{"formula": "ferrous niobate (FeNb2O6)", "sg": "C2/m", "case": "(001)-oriented surface, 6.0 Å thick layer", "xc": "LDA+U", "computed bandgap [eV]": 1.57, "expt.": "bulk FeNb2O6 (columbite, Pbcn): optical gap 2.08 eV (Fe2+ to Nb5+ charge-transfer transition)"}
{"formula": "Nb2W2O11", "sg": "R-3m", "case": "sheet, 2 layers", "xc": "HSEsol", "computed bandgap [eV]": 3.71}
{"formula": "BaS3", "sg": "Aea2", "xc": "HISS", "computed bandgap [eV]": 2.65, "expt.": "BaS3 (P-421m): band gap 2.51 eV (nanostructure, diffuse reflectance)"}
{"formula": "Mg3RhPt2In3 intermetallic", "sg": "P-62m", "case": "(10-10)-oriented surface, 13.3 Å thick layer", "xc": "HSE06", "computed bandgap [eV]": 0.00}
{"formula": "Sr2Pd2Bi3 intermetallic", "sg": "C2/m", "case": "(100)-oriented surface, 15.9 Å thick layer", "xc": "HSE06", "computed bandgap [eV]": 0.00}
{"formula": "NbTa2Se12I", "sg": "P-42_1c", "xc": "GW (G0W0 from r2SCAN)", "remark": "doubtful: the cells may differ in a second way, such as a distortion that only some of them made, so their differences needn't come from the stated change", "computed bandgap [eV]": 0.78}
{"formula": "HgLi2HF6", "sg": "C2/m", "case": "(100)-oriented surface, 11.2 Å thick layer", "xc": "r2SCAN", "remark": "doubtful: the gap is so narrow that the bands may be crossed or inverted", "computed bandgap [eV]": 0.05}
{"formula": "TaMo7 intermetallic", "sg": "R-3m", "case": "(10-10)-oriented surface, 6.4 Å thick layer", "xc": "HSE12s", "computed bandgap [eV]": 0.00}
{"formula": "CaZnPH", "sg": "Cmc21", "xc": "PBEsol", "computed bandgap [eV]": 0.73}
{"formula": "Pb3S2Se", "sg": "Immm", "case": "(100)-oriented surface, 8.4 Å thick layer", "xc": "HSE06", "computed bandgap [eV]": 1.89}
{"formula": "copper molybdenum chloride (Cu2MoCl6)", "sg": "R3", "case": "sheet, 2L", "xc": "rVV10", "computed bandgap [eV]": 0.00}
{"formula": "Ag2PO4", "sg": "Fddd", "case": "(001)-oriented surface, 8.9 Å thick layer", "xc": "HSEsol", "computed bandgap [eV]": 0.00}
{"formula": "VRh8 intermetallic", "sg": "I4/mmm", "xc": "HSEsol", "computed bandgap [eV]": 0.00}
{"formula": "BaRhIrSn2", "sg": "I-4m2", "case": "(100) surface, 4.4 Å film", "xc": "r2SCAN", "computed bandgap [eV]": 0.00}
{"formula": "MoWPd2Pt2", "sg": "Pmm2", "xc": "r2SCAN", "computed bandgap [eV]": 0.00}
{"formula": "CdMnMg2S2Te2", "sg": "Cm", "xc": "HSE12s", "computed bandgap [eV]": 2.35}
{"formula": "rubidium gold telluride (RbAuTe)", "sg": "P6_3/mmc", "case": "(11-20)-oriented surface, 7.0 Å thick layer", "xc": "r2SCAN", "computed bandgap [eV]": 1.75}
{"formula": "gold copper germanide (Au3Cu2Ge)", "sg": "P4/mmm", "case": "(110)-oriented surface, 6.6 Å thick layer", "xc": "HSE06", "computed bandgap [eV]": 0.00}
{"formula": "barium ruthenium oxide (BaRu2O6)", "sg": "Pbam", "case": "(100)-oriented surface, 6.0 Å thick layer", "xc": "HSE06", "computed bandgap [eV]": 0.00}
{"formula": "Al2AgCuS3Te", "sg": "P1", "xc": "evGW0@r2SCAN", "computed bandgap [eV]": 2.30}
{"formula": "rubidium potassium beryllium arsenide (Rb2K2BeAs2)", "sg": "R-3m", "case": "(11-20)-oriented surface, 11.4 Å thick layer", "xc": "PBEsol", "computed bandgap [eV]": 0.52}
{"formula": "potassium platinum arsenide (K2PtAs2)", "sg": "Cmcm", "case": "(100)-oriented surface, 9.5 Å thick layer", "xc": "HISS", "computed bandgap [eV]": 0.00}
{"formula": "sodium copper chromium telluride (Na2Cu2CrTe4)", "sg": "C2/m", "case": "(010)-oriented surface, 7.9 Å thick layer", "xc": "HSE06", "computed bandgap [eV]": 0.00}
{"formula": "Au7Ag2 intermetallic", "sg": "P-31m", "case": "(0001)-oriented surface, 14.2 Å thick layer", "xc": "r2SCAN+D4+SOC", "computed bandgap [eV]": 0.00}
{"formula": "niobium vanadium silicide (NbVSi)", "sg": "Pnma", "case": "(001)-oriented surface, 7.9 Å thick layer", "xc": "r2SCAN", "computed bandgap [eV]": 0.00}
{"formula": "NbV6Mo2", "sg": "C2/m", "case": "(100) surface, 9.1 Å film", "xc": "HSE06", "computed bandgap [eV]": 0.00}
{"formula": "titanium tantalum germanide (Ti2TaGe6)", "sg": "C222", "xc": "HSE06", "computed bandgap [eV]": 0.00}
{"formula": "Ag2Cu7 intermetallic", "sg": "R-3", "case": "(11-20)-oriented surface, 9.1 Å thick layer", "xc": "HSE06", "computed bandgap [eV]": 0.00}
{"formula": "hafnium nitride (Hf3N)", "sg": "R-3c", "xc": "HSE12s", "computed bandgap [eV]": 0.00}
{"formula": "cobalt niobium germanide (CoNbGe2)", "sg": "P4/nmm", "case": "(100)-oriented surface, 7.4 Å thick layer", "xc": "HSE06", "computed bandgap [eV]": 0.00}
{"formula": "yttrium indium selenide (YInSe2)", "sg": "R3m", "xc": "r2SCAN", "computed bandgap [eV]": 0.86}
{"formula": "TaMo intermetallic", "sg": "C2/m", "case": "(100)-oriented surface, 7.9 Å thick layer", "xc": "HISS", "computed bandgap [eV]": 0.00}